When the (11-20) facet of InGaNAs [P3m1] (film thickness 7.5 Å) is calculated with r²SCAN+rVV10, the electron affinity (EA) is 4.51 eV. Experiment gives the (110) surface of GaP (F-43m) an electron affinity of 3.74 eV ((110) face, photoemission ionisation energy less the band gap). We ran revPBE on the (110) facet of zinc-blende gallium phosphide [F-43m] (film thickness 3.8 Å) and found that its electron affinity (EA) is 3.49 eV. We ran LDA on a freestanding sheet of indium monotelluride [P63/mmc] (1 monolayer) and found that its electron affinity (EA) is 4.23 eV. We ran optB88-vdW on a freestanding sheet of SnPtSe4 [C2/m] (N = 2 layers) and found that its electron affinity (EA) is 5.06 eV. We ran r2SCAN on the (100) facet of Si2CGe [Pmn21] (film thickness 6.7 Å) and found that its electron affinity (EA) is 4.56 eV. We ran HSE06 on the (11-20) surface of Sn2GeSeTe2 [P3m1] (6.5 Å film) and found that its electron affinity (EA) is 4.05 eV. When the (0001) facet of α-quartz germanium dioxide (film thickness 9.4 Å) is calculated with PBE, the electron affinity (EA) is 5.09 eV. When the (100) facet of BaZnAsF [P4/nmm] (film thickness 4.2 Å) is calculated with PBEsol, the electron affinity (EA) is 2.93 eV. We ran PBEsol on a freestanding sheet of ordered Mg0.5Cd0.5Cl2 and found that its electron affinity (EA) is 3.57 eV. When a sheet of GeAsSe is calculated with PBEsol, the electron affinity (EA) is 3.96 eV. We ran r2SCAN on a freestanding sheet of ZrSSe [P3m1] (1 monolayer) (remark: doubtful) and found that its electron affinity (EA) is 5.09 eV. We ran PBE on a (10-10) film of ZnO (about 14 Å thick) and found that its electron affinity (EA) is 4.95 eV. We ran PBE on a freestanding sheet of chromium(III) chloride and found that its electron affinity (EA) is 4.64 eV. When the (010) facet of ordered ZnS0.5Se0.5 [Pmc21] (film thickness 20.5 Å) is calculated with HSE06@PBE, the electron affinity (EA) is 3.84 eV. When the (010) facet of ordered Ge0.5Si0.5O2 [Cmmm] (film thickness 6.2 Å) is calculated with vdW-DF-cx, the electron affinity (EA) is 5.94 eV. When the (11-20) surface of TiSiC2 [R3m] (9.5 Å film) is calculated with PBE, the electron affinity (EA) is 3.46 eV. When the (11-20) facet of ordered In0.5Ga0.5Sb [P3m1] (film thickness 8.9 Å) is calculated with PBEsol, the electron affinity (EA) is 3.88 eV. We ran PBE on the (010) surface of Be3ZnSTeSe2 [Cm] (11.4 Å film) and found that its electron affinity (EA) is 4.14 eV. Experiment gives ZnS (zincblende, F-43m) an electron affinity of 3.9 eV. When the (11-20) facet of 15R-zinc sulfide [R3m] (film thickness 7.6 Å) is calculated with LDA, the electron affinity (EA) is 3.64 eV. As measured, AlN (wurtzite, P63mc) has an electron affinity of 1.9 eV (298 K). When the (110) surface of AlN [F-43m] (10.8 Å film) is calculated with r2SCAN, the electron affinity (EA) is 2.71 eV. In experiments on SnS (Pnma), the electron affinity is 3.65 eV (single crystal, 300 K, XPS and IPES). When the (010) surface of SnS [Pnma] (8.0 Å film) is calculated with HSE06, the electron affinity (EA) is 3.80 eV. When the (010) facet of In2AlP2As [Cm] (film thickness 10.3 Å) is calculated with LDA, the electron affinity (EA) is 4.39 eV. We ran revPBE on a slab model of the (001) surface of Sc2InN3 (~10 Å thick ({110} of the parent cubic lattice)) and found that its electron affinity (EA) is 2.52 eV. We ran HSE06@PBE on the (10-10) facet of Li2HCl [R-3m] (film thickness 6.7 Å) and found that its electron affinity (EA) is 1.57 eV. When a freestanding sheet of SnBeS2 [Cm] (N = 4 layers) is calculated with r²SCAN+D3(BJ) (remark: doubtful), the electron affinity (EA) is 4.74 eV. We ran HSE06@PBE on a freestanding sheet of ordered InSe0.75S0.25 [Pmn21] (N = 2 layers) (remark: doubtful) and found that its electron affinity (EA) is 4.46 eV. When a freestanding sheet of BiSbSe3 [R3m] (N = 2 layers) is calculated with HSE06 (remark: doubtful), the electron affinity (EA) is 5.02 eV. When a sheet of 3R-WS2 [R3m] (1 layer) is calculated with LDA, the electron affinity (EA) is 3.95 eV. We ran LDA on a freestanding sheet of ordered W0.5Mo0.5S2 [Pm] (1 monolayer) and found that its electron affinity (EA) is 4.27 eV. We ran PBE+D3(BJ) on a freestanding sheet of antimony telluride [R-3m] (N = 3 layers) and found that its electron affinity (EA) is 4.32 eV. Experiment gives InSe (layered, R3m) an electron affinity of 4.45 eV (few layers). We ran LDA on a sheet of β-InSe [P63/mmc] (1 layer) and found that its electron affinity (EA) is 4.75 eV. As measured, GaN (wurtzite, P63mc) has an electron affinity of 4.1 eV (298 K). We ran PBE0@PBE on the (110) facet of zinc-blende gallium nitride [F-43m] (film thickness 4.8 Å) and found that its electron affinity (EA) is 3.83 eV.